Task: estimate the AM05 result for a Pt substitutional on Ni in Ni3Sn-type ZrNi3 (1 out of 18).
Answer: density of states within about 0.4 eV of the Fermi level 0.363 states/eV per atom

Task: estimate the PBE result for cubic In4P3N [P-43m] (remark: doubtful).
Answer: density of states within about 0.4 eV of the Fermi level 0.057 states/eV per atom

Q: What does PBE+rVV10L give for TiInO3 [R3c]?
A: The density of states within about 0.4 eV of the Fermi level is 0.490 states/eV per atom, the spin polarisation near the Fermi level is 51.11 % and the largest spin moment on one atom is 0.537 μB.

Q: What does revTPSS give for a neutral Si-on-Ti antisite in C49 TiSi2 [Cmcm] (30-atom cell)?
A: The density of states within about 0.4 eV of the Fermi level is 0.304 states/eV per atom.

As measured, CoNi (alloy, Fm-3m) has an ordered moment of 1.8 μB (for Co, neutron diffuse scattering).
Q: What does r2SCAN give for CoNi [R-3m]?
A: The density of states within about 0.4 eV of the Fermi level is 1.005 states/eV per atom, the spin polarisation near the Fermi level is -75.93 % and the largest spin moment on one atom is 1.906 μB.

Task: estimate the revPBE result for tetragonal Sr2TiTaO6 [P4/mmm].
Answer: density of states within about 0.4 eV of the Fermi level 0.207 states/eV per atom

Task: estimate the r2SCAN result for cubic Ta2NbIr [Fm-3m].
Answer: density of states within about 0.4 eV of the Fermi level 0.439 states/eV per atom

Q: What does PBE give for a Zn substitutional on In in rhombohedral HgIn [R-3m] (with 12.5% zinc) (remark: doubtful: differences from other cells or methods may come from unequal k-meshes, smearings or other settings)?
A: The density of states within about 0.4 eV of the Fermi level is 0.383 states/eV per atom.

Task: estimate the PBEsol result for a neutral vacant Al site (next to 4 Ag and 8 Al) in tetragonal Ag3Al4 [I4/mmm] (periodic cell with 35 atoms) (remark: doubtful).
Answer: density of states within about 0.4 eV of the Fermi level 0.336 states/eV per atom

Q: What does LDA give for monoclinic LaScTiBiO6 [Pm] (remark: doubtful)?
A: The density of states within about 0.4 eV of the Fermi level is 0.046 states/eV per atom.

Q: What does PBE give for a neutral Si vacancy (site 2 of 4) in CoNi3Si8 [C2/m] (36-atom cell)?
A: The density of states within about 0.4 eV of the Fermi level is 0.251 states/eV per atom.

Task: estimate the PBEsol result for neutral interstitial Nb in tetragonal NbZrO4 [P-4m2] (-2.4% biaxial strain in the (001) plane, 24-atom supercell).
Answer: density of states within about 0.4 eV of the Fermi level 0.493 states/eV per atom

Task: estimate the PBE result for HfZr4N5 [C2/m].
Answer: density of states within about 0.4 eV of the Fermi level 0.315 states/eV per atom

Q: What does optB88-vdW give for La substituting for Ba in Ba3P [P-31m] (1 in 18)?
A: The density of states within about 0.4 eV of the Fermi level is 1.383 states/eV per atom.

Q: What does r2SCAN give for cubic VIr3 [Pm-3m]?
A: The density of states within about 0.4 eV of the Fermi level is 0.590 states/eV per atom.

Task: estimate the r2SCAN result for cubic ZrNi4Zn [F-43m].
Answer: density of states within about 0.4 eV of the Fermi level 0.640 states/eV per atom

Task: estimate the r2SCAN result for a P substitutional on Te (3-fold site) in rhombohedral In3Te4 [R-3m] (1 out of 16) (remark: doubtful: the average over energy may be far from the value at the Fermi level itself, and can even change the other way).
Answer: density of states within about 0.4 eV of the Fermi level 0.206 states/eV per atom

Task: estimate the LAK result for rock-salt ZrC.
Answer: density of states within about 0.4 eV of the Fermi level 0.133 states/eV per atom

Q: What does LDA give for Ag substituting for Au in beta-Ti3Au [Pm-3n] (1 in 8)?
A: The density of states within about 0.4 eV of the Fermi level is 1.183 states/eV per atom.

Task: estimate the PBEsol result for a Mo substitutional on W in δ-WN (with 12.5% molybdenum).
Answer: density of states within about 0.4 eV of the Fermi level 0.502 states/eV per atom

Q: What does PBEsol give for an Al substitutional on Ge in tetragonal WGeSi [I4mm] (with 11.1% aluminum) (remark: doubtful: the average over energy may be far from the value at the Fermi level itself, and can even change the other way)?
A: The density of states within about 0.4 eV of the Fermi level is 0.208 states/eV per atom.

Task: estimate the PBE+D3(BJ) result for a neutral Ti interstitial in TiSnSe4 [P-3m1] (24-atom cell).
Answer: density of states within about 0.4 eV of the Fermi level 0.431 states/eV per atom

Q: What does SCAN give for monoclinic TaWSi4 [C2/m]?
A: The density of states within about 0.4 eV of the Fermi level is 0.232 states/eV per atom.

Q: What does LDA give for trigonal Hf2ZrSe3Te3 [P3m1]?
A: The density of states within about 0.4 eV of the Fermi level is 0.240 states/eV per atom.